Calculated properties

MGGAC predicts that tetragonal LaPtGe3 in I4mm, tetragonal (+3% [001] uniaxial strain) has an electronic density of states near the Fermi level (within about 0.2 eV) of 0.237 states/eV per atom.
PBEsol predicts that L12 Pt3In in Pm-3m (+3.6% uniaxial strain along [001]) has a volume per atom of 16.1 A^3/atom. Experiment gives unstrained Pt3In (Pm-3m) a volume of 15.86 Å³/atom (diffraction).
r2SCAN gives MgAg2SiS4 in I-42m (at 4 GPa) a static dielectric constant ε_0 of 7.4.
r2SCAN gives rhombohedral Cd2Zn3S2Se3 in R3m, rhombohedral (biaxially strained by +2% in the (11-20) plane, cell otherwise fixed) a calculated direct band gap of 1.069 eV.
SevenNet-l3i5 (machine-learned potential) gives ScHfRh2 in Fm-3m (remark: without LO-TO splitting) a highest Γ-point phonon frequency of 198 1/cm.
r2SCAN+rVV10 predicts that trigonal Mn6N in P-31m, trigonal (biaxially strained by +0.8% in the (0001) plane) has an electronic density of states near the Fermi level (within about 0.2 eV) of 1.012 states/eV per atom, a strain energy E_s of 2.116 meV per atom and a half-trace of the in-plane stress tensor (compression negative) of 4.161 GPa.
HSE12s predicts that orthorhombic Pt2NiZn in Cmmm, orthorhombic (remark: doubtful: the cell isn't fully relaxed; without LO-TO splitting) has a highest Γ-point phonon frequency of 244 1/cm.
B3LYP+SOC predicts that rhombohedral Au8SF6 in R-3, rhombohedral has a calculated direct band gap of 1.784 eV.
HSE06 predicts that orthorhombic TiSi4C5 in Imm2, orthorhombic (remark: doubtful) has a reciprocal of the direction-averaged inverse hole effective mass of 0.663 m_0.
r2SCAN+rVV10 predicts that rhombohedral TiTaAuC in R3m, rhombohedral has a volume per atom of 14.2 A^3/atom.
r2SCAN predicts that Ba2FeAgO6 in Fm-3m (remark: not the ground state) has a magnetization M of 0.33 μB/atom.
HSE06 predicts that rhombohedral Na2LaO6I in R-3, rhombohedral (biaxially strained by +2% in the (11-20) plane, cell otherwise fixed) has a calculated direct band gap of 4.312 eV.